Computed values

compound & space group & case & lab value & functional & V/N [Å³/atom] \\
\hline
rhombohedral ZnCd$_{3}$Se$_{2}$Te$_{2}$ & R3m, #160 & - & - & GGA-PBEsol & 29.5 \\
monoclinic gallium(III) sulfide & - & at p = 8 GPa & Ga2S3 (Cc) at ambient pressure: volume = 21.34 Å³/atom (294 K, diffraction) & r²SCAN & 19.0 \\
Hg4SnSe5 & I4/mmm & - & - & DFT-LDA & 22.9 \\
Pb5SnS4Se2 & P-3m1 & - & - & HSE & 27.1 \\